Computed values

ZrTaNb4N6 in P3m1 was studied in PET-OMat-S (machine-learned potential), where its lowest optical-branch frequency at the BZ center (negative for an imaginary mode) equals 73.32 cm-1.

Within LDA, YBaCuFeO5 in P4mm (+3% uniaxial strain along [001]) is found to have an average volume per atom of 12 Å3/atom.

β-TaNO (+1% [100] uniaxial strain) was studied in PBE, where its lattice constant a equals 5.058 Å, its unit cell dimension b equals 5.054 Å, its lattice parameter c equals 5.219 Å, its ρ equals 10.67 g cm⁻³, its mean NN distance equals 2.039 Å and its minimum distance from O to its nearest neighbors equals 2.026 Å. Measurements on TaNO (baddeleyite (monoclinic), P21/c) find a = 4.967, b = 5.035, c = 5.183 Å (300 K, powder XRD, on the paper's own axes).

HfTi2NiSi4 in Pm was studied in PBEsol, where its average volume per atom equals 15 Å3/atom.

Ba2 N4 Sc1 V1 in P4mm ((100) plane strained biaxially by -2.4%) was studied in PET-OMAD-S (machine-learned potential), where its average volume per atom equals 16 Å3/atom.

Au3 Pd1 in C2/m ((100) plane strained biaxially by +0.8%) was studied in SevenNet-l3i5 (machine-learned potential), where its E_strain equals 0.966 meV/atom and its mean biaxial stress (tension positive) equals 1.083 GPa.

Mo1 N2 W1 in P3m1 ((0001) plane strained biaxially by +0.75%) was studied in PBE, where its lattice constant a equals 5.781 Å, its lattice parameter c equals 5.701 Å, its ρ equals 12.39 g cm⁻³, its mean NN distance equals 2.167 Å, its minimum distance from N to its nearest neighbors equals 2.146 Å and its maximum distance from N to its first-shell neighbors equals 2.245 Å.

Br6 Cs1 Ge2 Rb1 in Pm was studied in PBE0, where its calculated minimum direct energy gap equals 4.766 eV.

Fe1 La1 Se3 in Pm-3m was studied in SevenNet-l3i5 (machine-learned potential), where its arithmetic mean of the Voigt and Reuss shear moduli equals 19.81 GPa, its polycrystalline Young's modulus (Hill) equals 54.34 GPa, its elastic stiffness coefficient c11 equals 119.9 GPa, its elastic stiffness coefficient c12 equals 45.66 GPa, its elastic stiffness coefficient c44 equals 12.66 GPa and its Poisson's ratio νH in the Hill approximation equals 0.371.

Within PBEsol, AuPd in P63/mmc is found to have an average DOS within approximately ±0.2 eV of the Fermi level of 1.076 states/eV per atom.

Mn3Ga in Pm-3n (-0.5% uniaxial strain along [111]) was studied in PBEsol, where its net spin moment equals 0.2 μ_B/atom. As measured, unstrained Mn3Ga (D022, I4/mmm) has a saturation moment per atom of 0.26 μB.

Within PBE, HfTaC2 in P2/m (+3.6% uniaxial strain along [100]) is found to have an average DOS within approximately ±0.4 eV of the Fermi level of 0.266 states/eV per atom, an E_strain of 20.87 meV/atom and an axial stress under uniaxial loading (tensile positive) of 15.74 GPa.